When the Mg-Pd-Ga compound Mg₂Pd₂Ga (Immm, no. 71) is calculated with DFT-r2SCAN, the energy width of the hyperbolic regime is 0.00 eV, the chroma in the L*a*b* color space is 2, the CIELAB lightness is 78, the a* (redness/greenness) is 2, the b* is 1 and the minimum ħω_p over polarizations is 4.86 eV.
We ran r2SCAN+rVV10 on 1T-vanadous chloride(0001) (P-3m1, no. 164) and found that its γ_surf is 0.12 J m⁻².
We ran DFT-HSE06 on wurtzite CdS (P63mc) and found that its theoretical lowest direct bandgap is 2.18 eV, its theoretical density is 4.70 g/cm^3 and its formation energy with respect to competing phases is -432 meV per atom. When CdS (P63mc) is measured, the band gap is 2.5 eV and the density is 4.82 g/cm³ (300 K).
When zinc indium tin phosphide (ZnIn₂SnP₄) (I-42m, no. 121) is calculated with r2SCAN+rVV10, the lattice contribution to the thermal conductivity at 300 K, maximized over direction (Boltzmann equation, r2SCAN functional) is 39.81 W m⁻¹ K⁻¹.
We ran DFT-r2SCAN on Y₅As₄S(105) (Immm, no. 71) and found that its work function φ is 3.33 eV.
When cobalt telluride (Co₃Te₈) (R-3, no. 148) is calculated with r2SCAN+rVV10, the bulk modulus B_0 is 62 GPa.
When ordered AgAlSe₀.₅S₁.₅ (C2, no. 5) is calculated with DD-RSH-CAM with spin-orbit coupling, the offset of the lowest direct gap above the band gap calculated with DD-RSH-CAM is 0.04 eV.
We ran DFT-r2SCAN on the (130) surface of Ca3Au2Ge3 (Cmcm) and found that its γ_surf is 0.80 J m⁻².
When Sr₃GeBr₂(001) (C2/m, no. 12) is calculated with DFT-r2SCAN, the IP is 3.20 eV.
We ran DFT-HSE06 on barium cadmium niobate (P-3c1, no. 165) (temperature: 300) and found that its lattice thermal conductivity (LTC) along the highest-LTC direction, HSE06-BTE, 300 K is 1.94 W m⁻¹ K⁻¹, its HSE06-BTE average κ_lat at 300 K with no isotope scattering is 1.78 W m⁻¹ K⁻¹, its proportion of heat-carrying phonon scattering due to 4-phonon interactions at 300 K (Peierls-Boltzmann equation, HSE06 hybrid functional) is 20.4 %, its phonon mean free path at 50% cumulative lattice thermal conductivity at 300 K (BTE, HSE06) is 1.7 nm, its aa component of the lattice thermal conductivity tensor at 300 K (phonon Boltzmann equation, DFT-HSE06) is 1.94 W m⁻¹ K⁻¹ and its HSE06 phonon thermal conductivity in the b direction at 300 K from Boltzmann transport theory is 1.94 W m⁻¹ K⁻¹.
We ran LAK on Cd₂OTe (I-42d, no. 122) and found that its theoretical density is 6.10 g/cm^3.
We ran a model fitted to full electron-phonon transport (PBEsol, on bands fitted to HSE06's, with spin-orbit coupling) on AgAl₃P₂Te₂ (P-4m2, no. 115) and found that its peak directionally averaged thermoelectric power factor for holes, predicted by a model fit to full matrix elements is 17 μW/(cm K²).
When a (210) slab of Mg-Ir-Al compound Mg₂IrAl (F-43m, no. 216) is calculated with DFT-r2SCAN (remark: perhaps lowered by a distortion), the γ_surf is 1.09 J m⁻².
We ran r2SCAN+rVV10 on SrCuSbOSe₂ (P2₁/m, no. 11) and found that its theoretical density is 5.95 g/cm^3, its formation energy with respect to competing phases is -10 meV per atom and its cohesive energy E_c is 4.18 eV per atom.
We ran DFT-r2SCAN on the (310) surface of MnSn2O6 (Pbcn) and found that its γ_surf is 1.40 J m⁻².
When baddeleyite-type niobium(V) oxynitride (temperature: 300) is calculated with Boltzmann equation in PET-MAD, on a structure that the potential relaxed and DFT didn't, the average κ_L at 300 K (MLIP, BTE) is 18.72 W m⁻¹ K⁻¹, the κ_L along the highest-κ_L direction (BTE, MLIP, 300 K) is 19.89 W m⁻¹ K⁻¹, the lowest directional lattice thermal conductivity at 300 K from the Boltzmann transport equation with a machine-learning interatomic potential is 17.55 W m⁻¹ K⁻¹, the MLIP-based Boltzmann-transport lattice thermal conductivity anisotropy (highest/lowest direction) at 300 K is 1.13, the mean phonon thermal conductivity κ_ph at 300 K for isotopically pure material (Boltzmann transport, machine-learned force field) is 18.73 W m⁻¹ K⁻¹ and the average fractional linewidth Γ/ω at T = 300 K from the phonon BTE with an ML potential is 1.06 %.